DFT results

crystal, symmetry, case, theory, remark, result, experimental value
WMnAl, I4mm, -, r2SCAN meta-GGA, -, electronic DOS in a window of about ±0.2 eV centered on the Fermi energy 0.424 states/eV per atom; average Fermi velocity 3.534 10⁵ m/s, -
AgPSnS4, Imma, -, DFT (PBEsol), -, G_Hill 20.29 GPa; E_VRH 55.59 GPa; Voigt-Reuss-Hill Poisson ratio ν_VRH 0.370; isotropic aggregate VP 4.700 km/s; polycrystalline shear wave velocity 2.134 km/s; Debye temperature from elastic constants 261.6 K, -
VWC2, R-3m, -, r2SCAN meta-GGA, -, volume per atom 9.7 Å^3/atom, -
NbC, Cmcm, keeping the NbB lattice, HSE06 hybrid DFT, -, electronic DOS in a window of about ±0.2 eV centered on the Fermi energy 0.433 states/eV per atom; average Fermi velocity 6.841 10⁵ m/s, -
Sn2TiS5Se, P3m1, -, r2SCAN+D3(BJ), -, length of lattice vector a 3.605 angstrom; c 17.80 angstrom; crystal density 4.346 g/cm^3; mean nearest-neighbor separation 2.532 angstrom, -
AlCo2Si2, P-3m1, "biaxial ε∥ = +1.5%, (10-10) plane", optPBE-vdW, -, lowest optical-branch frequency at the BZ center (negative for an imaginary mode) 181.2 cm-1, -
Zr2VC, P-6m2, -, DFT (PBEsol), without LO-TO splitting, highest phonon wavenumber at q = 0 (without LO–TO splitting) 604 cm-1, -
PdSc2Si2, P4/mbm, -, MS0, -, electronic DOS in a window of about ±0.2 eV centered on the Fermi energy 0.477 states/eV per atom, -
WTaGe2, Pm, -, HSE03, without LO-TO splitting, highest phonon wavenumber at q = 0 (without LO–TO splitting) 274 cm-1, -
Bi4P2S3, P-3m1, -, DFT-LDA, -, volume per atom 24.2 Å^3/atom, -
Ga5P3Sb2, R3m, "biaxial ε∥ = +2%, (11-20) plane", PET-OMat-S (machine-learned potential), -, volume per atom 25.1 Å^3/atom, -
HgLiNaF6, P312, -, HSE06 hybrid DFT, -, lowest optical-branch frequency at the BZ center (negative for an imaginary mode) -759.4 cm-1, -
CsScCdCl6, P312, -, DFT (PBEsol), -, static dielectric constant ε0 7.1, -
ZnCu6Mo, P4/mmm, -, r2SCAN-L, -, theoretical band gap 0.00 eV, -
PbCsCO3F, P-6m2, "biaxial ε∥ = +0.5%, (0001) plane", r2SCAN meta-GGA, without LO-TO splitting, highest phonon wavenumber at q = 0 (without LO–TO splitting) 1422 cm-1, unstrained PbCsCO3F (P-6m2): highest zone-centre phonon = 1407 cm⁻¹ (vibrational spectroscopy)
Zn3Pt, I4/mmm, -, HSE06 hybrid DFT, -, volume per atom 14.2 Å^3/atom, -